Calculated properties

At the r2SCAN+SOC level, TaNbAsSb (Pc) shows a cell volume per atom of 19.4 Å^3/atom.

At the MACE-MPA-0 (machine-learned potential) level, Ba₂CdO₃ (Immm, no. 71) shows a heat of formation of -2.12 eV/atom.

According to PET-OMat-S (machine-learned potential), BaCaMgTe₃ (Cmcm, no. 63) has a lowest optical phonon frequency at Γ (imaginary shown as negative) of 23.54 cm-1.

According to DFT-r2SCAN, ordered CdAl₀.₇₅Ga₀.₂₅AsO (P1, no. 1) has a crystal density of 5.295 g/cm3, a nearest-neighbor distance averaged over all atoms of 2.079 Å, a unit-cell parameter a of 6.359 Å, a lattice parameter b of 6.594 Å, a cell length c of 7.209 Å and an average of the 3 shortest interatomic distances from the Cd site of 2.298 Å.

At the WC level, Zr3BC3 (P4/mmm) shows a DOS near E_F (about ±0.2 eV) of 0.234 states/eV per atom.

According to EAM (force field), L10 CoPt (P4/mmm, no. 123) has a cell volume per atom of 12.9 Å^3/atom. In experiments on CoPt (P4/mmm), the volume is 13.34 Å³/atom (diffraction).

According to DFT-PBEsol, YPdHgGe₂ (I-4m2, no. 119) has a cell volume per atom of 19.3 Å^3/atom.

At the DFT-r2SCAN level, Sc₃FeO (Pm-3m, no. 221) (under biaxial strain of -0.5% in the (111) plane) shows a calculated VBM–CBM gap of 0.00 eV.

According to GW (G0W0@PBEsol), Li₂PbGeSe₂S₂ (Fmm2, no. 42) has a calculated E_g^dir of 2.514 eV.

According to DFT-PBEsol, GaB3P3Sb (Cm) has a heat of formation of -0.11 eV/atom.

At the PET-OMat-S (machine-learned potential) level, Sc3Ni2Ga (P4/mmm) shows an incompressibility of 95 GPa.

According to optB88-vdW, Co2RuSi2 (I4/mmm) (+1% biaxial strain in the (001) plane) has a DOS near E_F (about ±0.2 eV) of 1.309 states/eV per atom.